{"formula": "BaSr7Ge16", "sg": "Pm, monoclinic", "xc": "PBEsol", "remark": "doubtful: the gap is so narrow that the bands may be inverted", "mean electron effective mass [m_e]": 0.24}
{"formula": "Mn2AlB2 MAB phase", "xc": "LDA", "density of states within about 0.2 eV of the Fermi level [states/eV per atom]": 0.653, "spin polarisation near the Fermi level [%]": 18.81, "largest spin moment on one atom [μB]": 0.318, "expt.": "ordered moment = 0.71 μB (for Mn, 1.6 K, neutron powder diffraction)"}
{"formula": "Nb4CN3", "sg": "Pmm2, orthorhombic", "xc": "HSE06", "density of states within about 0.2 eV of the Fermi level [states/eV per atom]": 0.349}
{"formula": "MgPt2In", "sg": "I4/mmm, tetragonal", "case": "-1.5% isotropic strain within the (001) plane", "xc": "r²SCAN", "remark": "without LO-TO splitting", "highest zone-center phonon frequency [cm-1]": 296}
{"formula": "MoIr2Cu", "sg": "P4/mmm", "xc": "OFR2", "volume [Å³/atom]": 13.8}
{"formula": "ZrPt4Sn", "sg": "F-43m, cubic", "xc": "HSE06", "formation energy [eV/atom]": -0.67}
{"formula": "Si2Se", "sg": "Cmcm", "case": "at 2 GPa", "xc": "rVV10", "theoretical band gap [eV]": 0.00}
{"formula": "Y2In2Se3S3", "sg": "Cm, monoclinic", "xc": "rVV10", "volume [Å³/atom]": 27.7}
{"formula": "Ba3Ga2O6", "sg": "I4/mmm", "xc": "rSCAN", "remark": "doubtful: it includes the strain energy of another functional's geometry", "formation energy [eV/atom]": -2.58}
{"formula": "ZnNiCu", "sg": "Imma, orthorhombic", "xc": "PET-OMat-S (machine-learned potential)", "bulk modulus [GPa]": 128}
{"formula": "AlAsSiSe", "sg": "P3m1", "xc": "PBEsol+D3(BJ)", "volume [Å³/atom]": 22.4}
{"formula": "PdGaSn", "sg": "F-43m, cubic", "xc": "HSE03", "volume [Å³/atom]": 20.1}
{"formula": "KLiSe", "sg": "P-6m2", "xc": "PBEsol", "elastic constant C13 [GPa]": 7.94, "elastic constant C33 [GPa]": 40.81, "elastic constant C44 [GPa]": 11.31, "Poisson's ratio (Hill average)": 0.232, "longitudinal speed of sound in a polycrystal [km/s]": 4.096, "transverse speed of sound in a polycrystal [km/s]": 2.420}
{"formula": "Cd5ZnTe4Se2", "sg": "Cm, monoclinic", "xc": "PBEsol", "bulk modulus [GPa]": 45}
{"formula": "Cu2GaBS4", "sg": "I-42m, tetragonal", "xc": "MACE-MPA-0 (machine-learned potential)", "lowest optical phonon at the zone centre (negative if imaginary) [cm⁻¹]": 87.06}
{"formula": "BaRh2GeAs", "sg": "I4mm", "case": "+1.5% biaxial strain in the (001) plane", "xc": "r²SCAN", "lattice constant a [Å]": 4.157, "lattice constant c [Å]": 12.68, "density [g/cm³]": 7.440, "mean distance to the nearest neighbour [Å]": 2.648, "shortest distance from Ba to its first shell of neighbours [Å]": 3.462, "longest distance from Ba to its first shell of neighbours [Å]": 4.157}
{"formula": "Al4B2N4AsP", "sg": "Cm, monoclinic", "xc": "PBEsol", "bulk modulus [GPa]": 175}
{"formula": "1T-SnSe2", "sg": "P-3m1, trigonal", "xc": "RPA@r2SCAN", "formation energy [eV/atom]": -0.43, "expt.": "formation enthalpy = -124.7 kJ/mol (298 K)"}
{"formula": "AgPt", "sg": "P4/mmm", "case": "3 + 3 superlattice", "xc": "PBEsol", "resistivity times mean free path, ρλ (along c) [10⁻¹⁶ Ω m²]": 16.03}
{"formula": "Sr2HgF6", "sg": "Immm", "xc": "r²SCAN", "remark": "doubtful", "hole mass (harmonic mean over directions) [m_e]": 3.392}
{"formula": "Ba3PtAu2As3", "sg": "R32, rhombohedral", "xc": "SCAN+rVV10", "density of states within about 0.2 eV of the Fermi level [states/eV per atom]": 0.170}
{"formula": "InGaAlN3", "sg": "Pmm2", "xc": "r²SCAN", "formation energy [eV/atom]": -0.73}
{"formula": "Mg3PBr3", "sg": "Pm, monoclinic", "xc": "PBEsol", "remark": "doubtful", "hole mass (harmonic mean over directions) [m_e]": 0.602}
{"formula": "NiIn4", "sg": "Pm-3m, cubic", "xc": "PBEsol", "volume [Å³/atom]": 23.8}
{"formula": "InSn", "sg": "P4/mmm, tetragonal", "xc": "optPBE-vdW", "volume [Å³/atom]": 28.6}
{"formula": "Hf2SnAs3", "sg": "P-4m2, tetragonal", "xc": "SCAN", "volume [Å³/atom]": 19.7}
{"formula": "Mo6IrAl", "sg": "P4/mmm", "xc": "PBEsol", "remark": "without LO-TO splitting", "highest zone-center phonon frequency [cm-1]": 342}
{"formula": "Sr2AuP", "sg": "R-3m, rhombohedral", "xc": "PBEsol", "volume [Å³/atom]": 30.2}
{"formula": "Y2In2AlN5", "sg": "R-3m, rhombohedral", "case": "+1.5% shear deformation between [0001] and [11-20]", "xc": "PBEsol", "remark": "without LO-TO splitting", "highest zone-center phonon frequency [cm-1]": 623}
{"formula": "HfTiSi2", "sg": "Amm2, orthorhombic", "xc": "PET-MAD-S 1.6 (machine-learned potential)", "formation energy [eV/atom]": -0.80}
{"formula": "Ni2SiO4", "sg": "Fd-3m", "case": "-0.8% biaxial strain in the (110) plane", "xc": "HSE06", "net magnetic moment [μB/atom]": 0.57}
{"formula": "anticotunnite Li2O", "case": "+1.2% isotropic strain within the (001) plane", "xc": "r²SCAN", "static dielectric constant": 14.8, "expt.": "unstrained Li2O (Fm-3m): static permittivity = 8.8 (polycrystal, 298 K)"}